Calculated properties

With PET-OMat-S (machine-learned potential), we obtain for IrPdNi₂Si₂Ge₂ (Pm, monoclinic) (+0.75% (001) biaxial strain) a mean atomic volume of 14.4 Å3/atom.
Calculations on Ag₃Ga₄ (Amm2, orthorhombic) with DFT-PBE yield a mean atomic volume of 18.5 Å3/atom.
With revTPSS, we obtain for NbSi₄C₅ (I-4m2, tetragonal) a DOS near EF (about ±0.2 eV) of 0.258 states/eV per atom.
Calculations on In₂BAs₃ (P3m1, trigonal) with SevenNet-0 (machine-learned potential) yield a mean atomic volume of 23.7 Å3/atom.
With WC, we obtain for ScAlAs₂ (P4/mmm, tetragonal) (remark: doubtful) a DOS near EF (about ±0.2 eV) of 0.224 states/eV per atom.
With DFT-r2SCAN, we obtain for BaCaZr₂O₆ (Fm-3m, cubic) (remark: doubtful) a hole effective mass (harmonic mean over directions) of 1.284 mₑ.
Calculations on KBr (Pm-3m) with DFT-PBE yield a mean atomic volume of 32.9 Å3/atom. When KBr (Fm-3m) is measured, the volume is 35.69 Å³/atom (diffraction).
Calculations on InGa₂As₂Sb (P3m1, trigonal) (uniaxial strain ∥ [1-100]: +2.4%) with DFT-PBEsol yield a mean ε_trans of -0.625 %.
With r2SCAN+D3(BJ), we obtain for Lu₂Bi₂AsCl (P3m1, trigonal) (under 3 GPa) a calculated E_gap of 0.00 eV.
Calculations on Au₈S (F-43m, cubic) (under 6 GPa) with vdW-DF2 yield a DOS near EF (about ±0.2 eV) of 0.123 states/eV per atom.
With DFT-PBE, we obtain for Ni₄SiGe₃ (Pm, monoclinic) (+3% (001) biaxial strain) a mean atomic volume of 13.7 Å3/atom.
Calculations on ZnCd₂WN₄ (Pc, monoclinic) (-1.5% (001) biaxial strain) with DFT-r2SCAN yield a me* of 0.78 mₑ.